{"compound": "tetragonal SnCdSeTe", "space_group": "P4mm, tetragonal", "method": "DFT (PBEsol)", "ρ [g cm⁻³]": 6.810, "mean nearest-neighbor separation [Å]": 2.863, "length of lattice vector a [Å]": 4.169, "length of lattice vector c [Å]": 6.142, "average first-shell bond length around the Cd site [Å]": 2.765}
{"compound": "orthorhombic TaCrN2", "space_group": "Imm2, orthorhombic", "system": "in the TaNbN2 lattice", "method": "vdW-DF-cx", "density of electronic states g(E) within roughly 0.2 eV on either side of the Fermi level [states/eV per atom]": 0.556, "avg. Fermi velocity v_F [10⁵ m/s]": 1.934, "spin polarization near the Fermi level [%]": 74.06, "highest spin magnetic moment among all atomic sites [Bohr magnetons]": 1.096}
{"compound": "HfTi3O8", "space_group": "Cm", "method": "DFT (PBEsol)", "remark": "doubtful", "electron effective mass [m_0]": 2.49}
{"compound": "bct Sn", "space_group": "I4/mmm, tetragonal", "method": "DFT (r2SCAN)", "compression modulus [GPa]": 51, "lab value": "bulk modulus 56.65 GPa (body-centered tetragonal, high-pressure phase, extrapolated to zero pressure, diamond anvil XRD)"}
{"compound": "hexagonal InTe", "space_group": "P63/mmc, hexagonal", "system": "-2.4% (0001) biaxial strain", "method": "PBE+D3(BJ)", "energy relative to the unstrained structure [meV/atom]": 8.683, "average of the two in-plane principal stresses (tension taken as positive) [GPa]": -1.619}
{"compound": "trigonal GeBi2Sb2Te7", "space_group": "P3m1, trigonal", "system": "-1.6% (0001) biaxial strain", "method": "PBE0@PBE", "remark": "doubtful: the step to a band edge, which was taken from another method's bands, may not hold here", "theoretical band gap [eV]": 0.99}
{"compound": "monoclinic Ga5Sb4Bi", "space_group": "Cm, monoclinic", "method": "PET-OMat-S (machine-learned potential)", "atomic volume [Å³ per atom]": 30.7}
{"compound": "tetragonal KFeF3", "space_group": "P4/mmm, tetragonal", "system": "shear strain of +4.5% between the [001] and [110] directions", "method": "DFT (PBEsol)", "density of electronic states g(E) within roughly 0.4 eV on either side of the Fermi level [states/eV per atom]": 0.662, "highest spin magnetic moment among all atomic sites [Bohr magnetons]": 3.516, "energy relative to the unstrained structure [meV/atom]": 1.467, "shear stress [GPa]": 1.000, "lab value": "unstrained KFeF3 (perovskite, Pm-3m): ordered moment 4.4 μB (for Fe, neutron diffraction)"}
{"compound": "HgTaSeS2", "system": "two-dimensional structure", "method": "DFT (PBE)", "electron affinity [eV]": 4.41}
{"compound": "monoclinic Sn5Se4Te", "space_group": "C2/m, monoclinic", "method": "PET-OMat-S (machine-learned potential)", "atomic volume [Å³ per atom]": 28.7}
{"compound": "hexagonal FeSbSe4", "space_group": "P-6m2, hexagonal", "method": "DFT-LDA", "density of electronic states g(E) within roughly 0.2 eV on either side of the Fermi level [states/eV per atom]": 0.610, "spin polarization near the Fermi level [%]": -26.41, "highest spin magnetic moment among all atomic sites [Bohr magnetons]": 2.041}
{"compound": "tetragonal Ge2C", "space_group": "I4/mmm, tetragonal", "method": "DFT (r2SCAN)", "avg. Fermi velocity v_F [10⁵ m/s]": 9.275}
{"compound": "rhombohedral GaScO3", "space_group": "R3, rhombohedral", "method": "MACE-MPA-0 (machine-learned potential)", "wavenumber of the lowest-lying optical phonon at the Brillouin zone centre (negative if imaginary) [1/cm]": 128.8}
{"compound": "trigonal CuInBr4", "space_group": "P3m1, trigonal", "method": "optB88-vdW", "net magnetic moment μ [Bohr magnetons per atom]": 0.00}
{"compound": "rhombohedral SnGe2Si2", "space_group": "R3m, rhombohedral", "system": "pressurized to 1 GPa", "method": "r2SCANh", "theoretical minimum direct band gap [eV]": 0.550}
{"compound": "delafossite ScCuO2", "space_group": "R-3m", "method": "PBEsol+D3(BJ)-ATM", "remark": "doubtful", "direction-averaged hole mass m_h (harmonic mean) [m_0]": 0.856}
{"compound": "h-WO3", "space_group": "P6/mmm, hexagonal", "system": "-3% (10-10) biaxial strain", "method": "SevenNet-0 (machine-learned potential)", "atomic volume [Å³ per atom]": 14.9, "lab value": "unstrained WO3 (P6/mmm): volume 14.99 Å³/atom (diffraction)"}
{"compound": "monoclinic Ge4SSeTe2", "space_group": "Pm, monoclinic", "system": "Pm configuration, 17% heteroatomic pairs", "method": "rev-vdW-DF2", "atomic volume [Å³ per atom]": 25.1}
{"compound": "tetragonal Ba3NbTi2O9", "space_group": "P4/mmm, tetragonal", "method": "SevenNet-0 (machine-learned potential)", "wavenumber of the lowest-lying optical phonon at the Brillouin zone centre (negative if imaginary) [1/cm]": -208.6}
{"compound": "monoclinic MoCrO6", "space_group": "Pm, monoclinic", "method": "PBE+D3(BJ)", "⟨d_NN⟩ (Mo site, 4-fold coordination) [Å]": 1.795}
{"compound": "WSSe", "system": "two-dimensional structure", "method": "DFT (r2SCAN)", "remark": "doubtful", "IP [eV]": 6.01}
{"compound": "monoclinic TiTaAl2", "space_group": "C2/m, monoclinic", "system": "uniaxially strained by +1.5% along [010], zero transverse strain", "method": "DFT (PBEsol)", "density of electronic states g(E) within roughly 0.4 eV on either side of the Fermi level [states/eV per atom]": 0.640}
{"compound": "rhombohedral Zr2WSiO8", "space_group": "R3m, rhombohedral", "system": "uniaxially strained by +2.25% along [0001], zero transverse strain", "method": "DFT (r2SCAN)", "theoretical band gap [eV]": 0.00}
{"compound": "trigonal SnSi2CGe2", "space_group": "P3m1, trigonal", "method": "PET-OMat-S (machine-learned potential)", "E_form [eV atom⁻¹]": 0.36}
{"compound": "trigonal Mg2ZnO3", "space_group": "P-3m1, trigonal", "system": "-1.6% (0001) biaxial strain", "method": "DFT (PBE)", "theoretical band gap [eV]": 3.28}
{"compound": "monoclinic MgCd2", "space_group": "C2/m, monoclinic", "system": "+2% (001) biaxial strain", "method": "DFT (PBEsol)", "density of electronic states g(E) within roughly 0.2 eV on either side of the Fermi level [states/eV per atom]": 0.299, "energy relative to the unstrained structure [meV/atom]": 3.645, "average of the two in-plane principal stresses (tension taken as positive) [GPa]": 1.560}
{"compound": "WC-type NbN", "space_group": "P-6m2", "method": "revTPSS", "density of electronic states g(E) within roughly 0.2 eV on either side of the Fermi level [states/eV per atom]": 0.102}
{"compound": "monoclinic Zn2SSe", "space_group": "Cm, monoclinic", "system": "-0.5% (100) biaxial strain", "method": "DFT (r2SCAN)", "direction-averaged hole mass m_h (harmonic mean) [m_0]": 0.341}
{"compound": "ZrWS4", "space_group": "P-6m2", "system": "+2% biaxial strain in the (0001) plane, other dimensions held", "method": "GFN1-xTB (tight binding)", "remark": "doubtful: it relaxed to a cell whose proportions differ from the given one's by over 8%", "density of electronic states g(E) within roughly 0.2 eV on either side of the Fermi level [states/eV per atom]": 0.195, "energy relative to the unstrained structure [meV/atom]": 9.218, "average of the two in-plane principal stresses (tension taken as positive) [GPa]": 3.747}
{"compound": "orthorhombic In2SeS", "space_group": "Pmn21, orthorhombic", "method": "GW (G₀W₀@PBE)", "theoretical band gap [eV]": 1.95}
{"compound": "FeRhPtAl", "space_group": "Pmmm", "system": "+2% uniaxial strain along [010]", "method": "DFT (PBEsol)", "net magnetic moment μ [Bohr magnetons per atom]": 0.95}
{"compound": "tetragonal YSc2GaN4", "space_group": "I4/mmm, tetragonal", "method": "DFT (PBEsol)", "electron effective mass [m_0]": 0.28}